Calculations on nickel disilicide (NiSi2) in Fm-3m with GGA-PBE (remark: without LO-TO splitting) yield a top zone-centre optical mode of 318 cm⁻¹.
Calculations on ordered Cs0.5Na0.5PbCl3 in P4/mmm with GGA-PBEsol (remark: without LO-TO splitting) yield a top zone-centre optical mode of 257 cm⁻¹.
Calculations on CdSbS2Br in C2/m with GGA-PBEsol (remark: without LO-TO splitting) yield a top zone-centre optical mode of 309 cm⁻¹.
Calculations on wurtzite cadmium telluride in P6_3mc ((0001) biaxial strain, ε = +0.8%) with SevenNet-l3i5+D3(BJ) (machine-learned potential) (remark: without LO-TO splitting) yield a top zone-centre optical mode of 143 cm⁻¹. As measured, unstrained CdTe (F-43m) has a highest zone-centre phonon of 141 cm⁻¹ (Raman scattering).
With PET-OMAD-S+D3(BJ) (machine-learned potential), we obtain for RbCdCl3 in P63mc (remark: without LO-TO splitting) a top zone-centre optical mode of 274 cm⁻¹.
Calculations on tin ditelluride (SnTe2) in P-3m1 with PBE+D3(BJ) (remark: without LO-TO splitting) yield a top zone-centre optical mode of 146 cm⁻¹.
Calculations on cubic perovskite strontium titanate ((001) biaxial strain, ε = +3%) with GGA-PBEsol (remark: without LO-TO splitting) yield a top zone-centre optical mode of 534 cm⁻¹. In experiments on unstrained SrTiO3 (cubic perovskite, Pm-3m), the highest zone-centre phonon is 546.1 cm⁻¹ (single crystal, 300 K, FTIR reflectivity).
Calculations on YAg2P2 in I4/mmm with GGA-PBEsol (remark: without LO-TO splitting) yield a top zone-centre optical mode of 322 cm⁻¹.